Calculations on Se-site As in spinel CdAl₂Se₄ with the study of a defect (r²SCAN, against HSE06's band edges, with one trapped carrier's self-interaction removed) yield a defect's formation energy in mid-gap, under the growth that favours it of 1.11 eV.
With LDA, we obtain for tetragonal RhIrGa₂ (P4/mmm) a net moment of 0.00 μB per atom.
Calculations on cubic KNaPtH₆ (F-43m) with r²SCAN yield a density of 3.75 g/cm³, an energy above competing phases of 22 meV/atom and a cohesive energy of 2.84 eV/atom.
Calculations on monoclinic NaHSeO₄ (P2₁/c) with r²SCAN yield a depth of the self-trapped hole's level of 3.16 eV and a hole self-trapping energy of 1.20 eV.
With GGA-PBE, we obtain for a (1 0 1)-oriented surface of orthorhombic NaAuGe (Imm2) a surface energy of 0.55 J/m².
With HSE, we obtain for Cs2HgF4 (I4/mmm) a calculated band gap of 3.72 eV.
With PBE-D3, we obtain for SiMeCl2(NMe2), 400 °C a saddle energy on oxide of 0.17 eV, a reaction energy on oxide of -0.54 eV, a log10 of the selectivity for oxide of -0.10 and a log10 of the exposure that coats the hole, in Pa·s of 3.86.
In experiments on KLuS2 (R-3m), the optical gap is 4.03 eV (at room temperature, by photoluminescence excitation, on Eu-doped single-crystalline platelets). With HSE, we obtain for KLuS2 (R-3m) a calculated band gap of 3.27 eV.